Computed values

(110) antifluorite Mg₂Sn surface, 9.5 Å film / PBE+D3(BJ) / electron affinity χ: 3.51 eV
Bi₂Te₃ (space group #166), freestanding sheet, 1 layer / DFT (LDA) / electron affinity χ: 4.56 eV [experiment: Bi2Te3 (R-3m): electron affinity 5.2 eV]
(112̄0) C₄GeSi₃Sn₂ surface (space group #160), 3.4 Å film / DFT-PBEsol / electron affinity χ: 4.01 eV
(110) B3 AlP surface, 5.8 Å film / DFT-PBEsol / electron affinity χ: 5.23 eV
Cl₆ScY (space group #146), freestanding sheet, 2 layers / DFT-PBE (remark: doubtful: the reference from which the result counts may be unsound) / electron affinity χ: 4.26 eV
(110) rutile O₂Sn surface, 13.5 Å film / DFT (LDA) / electron affinity χ: 7.13 eV [experiment: O2Sn (P42/mnm): electron affinity 4.8 eV]
Janus SSeSn (space group #156), freestanding sheet, 2 layers / r2SCAN+rVV10 (remark: doubtful) / electron affinity χ: 5.58 eV
(112̄0) AlBN₂ surface (space group #160), 5.7 Å film / HSE06@PBE / electron affinity χ: 2.26 eV
(110) chalcopyrite CuGaSe₂ surface, 9.8 Å film / DFT-PBE / electron affinity χ: 4.03 eV [experiment: CuGaSe2 (I-42d): electron affinity 4 eV]
In₂SSe (space group #8), freestanding sheet, 2 layers / HSE06@PBE (remark: doubtful) / electron affinity χ: 3.63 eV
Sc3In2N5 (space group I4/mmm), (110) surface, 9.2 Å film / DFT-r2SCAN / electron affinity χ: 3.27 eV
CdHgZnSe3 (space group P3m1), (11-20) surface, 4.2 Å film / DFT-PBEsol / electron affinity χ: 3.94 eV
(100) Cd₂S₂SeZn surface (space group #119), 8.1 Å film / vdW-DF-cx / electron affinity χ: 4.10 eV
(101̄0) HgS₂Zn surface (space group #186), 3.4 Å film / DFT-HSE06 / electron affinity χ: 3.66 eV
In3Ga2As5 (space group Imm2), (100) surface, 8.4 Å film / DFT-PBEsol / electron affinity χ: 3.96 eV
α-GeSe (space group Pnma), sheet, 3 layers / DFT (LDA) / electron affinity χ: 4.02 eV [experiment: GeSe (Pnma): electron affinity 4.27 eV (ionisation energy less the band gap)]
(001) AlLiO₂ surface (space group #92), 4.7 Å film / DFT-HSE06 / electron affinity χ: 2.16 eV
(010) BiSb surface (space group #11), 11.2 Å film / DFT-PBE / electron affinity χ: 4.31 eV
(110) NaCl-type HK surface, 7.9 Å film / rev-vdW-DF2 / electron affinity χ: 1.38 eV
(112̄0) AsGaInN surface (space group #160), 5.6 Å film / DFT-r2SCAN / electron affinity χ: 4.59 eV
(110) AgCl₂Na surface (space group #123), 11.0 Å film / DFT (LDA) / electron affinity χ: 4.17 eV
HfSn2S5Se (space group Cm), sheet, 2 layers / PBE+D3(BJ) (remark: doubtful) / electron affinity χ: 5.55 eV
(100) AgBiCl₂S surface (space group #63), 4.0 Å film / PBE0@PBE / electron affinity χ: 3.60 eV
(110) O₄SiTi surface (space group #109), 6.6 Å film / RPBE / electron affinity χ: 5.48 eV
(112̄0) AlAs₂In₂Sb surface (space group #156), 8.7 Å film / DFT-PBE / electron affinity χ: 3.95 eV
(010) GeO₄Sn surface (space group #65), 13.3 Å film / DFT (LDA) / electron affinity χ: 7.05 eV
(112̄0) SSe₂TeZn₄ surface (space group #156), 6.1 Å film / DFT-PBEsol / electron affinity χ: 3.65 eV
(010) AlAs₂In₂P surface (space group #8), 6.2 Å film / PBE+D3(BJ) / electron affinity χ: 4.70 eV
(112̄0) GeSi₃ surface (space group #156), 7.7 Å film, hydrogen-capped / DFT-HSE06 / electron affinity χ: 2.88 eV
BN (space group #187), freestanding sheet, 4 layers / HSE06@PBE (remark: doubtful) / electron affinity χ: 1.00 eV [experiment: BN (cubic, F-43m): electron affinity -0.3 eV]
Ge₄S₃Se, freestanding sheet / DFT-PBE / electron affinity χ: 3.12 eV
GaIn₂SSe₂ (space group #8), freestanding sheet, 1 layer / PBEsol+D3 (remark: doubtful) / electron affinity χ: 4.21 eV